First-principles data

According to PET-OMat-S+D3(BJ) (machine-learned potential), Ag2 Ba1 Ge1 S4 (I-42m, no. 121) (+3% (001) biaxial strain) has a ΔE vs. the undeformed cell of 12.19 meV/atom and a ⟨σ∥⟩ (tension positive) of 2.834 GPa.
According to hybrid DFT (HSE06), LaCrTeO6 (P-31c) has a magnetic moment of 0.33 μB per atom.
According to DFT (PBEsol), ordered In0.5Ga0.25Al0.25Sb (Pm, no. 6) has an E_f of -0.08 eV/atom.
According to DFT (PBE), L10 TiGa (P4/mmm) (-2.4% uniaxial strain along [001]) (remark: without LO-TO splitting) has a maximum zone-center phonon frequency (no LO-TO splitting) of 268 1/cm.
According to DFT (PBE), Ir6GeAs (R-3m) (remark: doubtful: it includes the strain energy of another functional's geometry) has an E_f of 0.35 eV/atom.
According to DFT (PBEsol), PtCo7Ge7Si (Cm) (-3% biaxial strain in the (010) plane, other dimensions held) (remark: doubtful) has an electronic DOS in a window of about ±0.4 eV centered on the Fermi energy of 0.542 states/eV per atom.
According to DFT (PBE), As1 Au1 N1 Tl1 (R3m, no. 160) (under 3 GPa pressure) has a density of states at the Fermi energy of 0.511 states/eV per atom and an average vF of 6.407 10⁵ m/s.
At the PET-OMAD-S+D3(BJ) (machine-learned potential) level, LiNbO3-type lithium tantalate (+2.4% (11-20) biaxial strain) shows an average volume per atom of 10.6 Å³ per atom. Measurements on unstrained LiTaO3 (R3c) find a volume of 10.56 Å³/atom (diffraction).
At the r2SCAN+rVV10 level, ordered W0.25Mo0.75Te2 (Pmm2, no. 25) (-1.6% (010) biaxial strain) (remark: doubtful) shows an effective mass of electrons of 0.43 m_0.
According to DFT (PBE), niobium diarsenide (I4/mmm, no. 139) has an electronic DOS in a window of about ±0.2 eV centered on the Fermi energy of 0.495 states/eV per atom and an average vF of 7.891 10⁵ m/s.
At the DFT (PBE) level, monoclinic sodium carbonate (-0.75% (001) biaxial strain) shows a ΔE vs. the undeformed cell of 0.591 meV/atom and a ⟨σ∥⟩ (tension positive) of -0.841 GPa.
According to SevenNet-l3i5 (machine-learned potential), L12 Pt3Ni (+1% (001) biaxial strain) has a ΔE vs. the undeformed cell of 2.047 meV/atom and a ⟨σ∥⟩ (tension positive) of 2.185 GPa.
According to DFT-LDA, Al3 C3 Sc1 (P63/mmc, no. 194) (+1% [0001] uniaxial strain) (remark: without LO-TO splitting) has a maximum zone-center phonon frequency (no LO-TO splitting) of 804 1/cm.
According to DFT (PBEsol), O4 V1 W1 (Pc, no. 7) (in the unit cell of TiVO4) (remark: doubtful: the average over energy may be far from the value at the Fermi level itself, and can even change the other way) has an electronic DOS in a window of about ±0.4 eV centered on the Fermi energy of 0.426 states/eV per atom.
At the DFT (PBEsol) level, K4ScTaCl12 (R-3m) (remark: doubtful) shows an effective mass of electrons of 1.82 m_0.
At the DFT-LDA level, BN (Fmm2) shows an average volume per atom of 8.8 Å³ per atom. Experimentally, BN (F-43m) has a volume of 5.91 Å³/atom (diffraction).
At the GFN1-xTB (tight binding) level, Ga1 In2 P3 (P3m1, no. 156) (+1.5% [0001] uniaxial strain) shows an average volume per atom of 25.0 Å³ per atom.
According to DFT (PBEsol), a sheet of Fe1 H2 O2 (-0.5% equibiaxial in-plane strain) has a lowest zone-centre optic mode frequency (negative when imaginary) of 233.5 1/cm.
According to PBE+U, Cr2 Na2 O13 Ti4 (C2/m, no. 12) has an average volume per atom of 12.3 Å³ per atom.
According to DFT (PBE), ordered ZnS0.5Se0.5 (R3m, no. 160) has an E_f of -0.75 eV/atom.
At the PBE+D3(BJ) level, ordered Sn0.25Ge0.25Si0.5O2 (C2, no. 5) (-0.8% [100] uniaxial strain) shows an effective mass of electrons of 0.56 m_0.
According to DFT (PBE), Al1 Ga1 N3 Y1 (Cm, no. 8) (+3% [100] uniaxial strain) has a total (electronic + ionic) dielectric constant of 13.9.
According to PBE+D3(BJ), PbVO3 (P4mm) (spins alternating (001) planes) has a largest atomic spin magnetic moment of 0.937 Bohr magnetons.
According to DFT (r2SCAN), Mo2 N3 W1 (P-6m2, no. 187) (+2% biaxial strain parallel to (11-20), zero out-of-plane strain) has an electronic DOS in a window of about ±0.4 eV centered on the Fermi energy of 0.484 states/eV per atom and a ⟨σ∥⟩ (tension positive) of 17.03 GPa.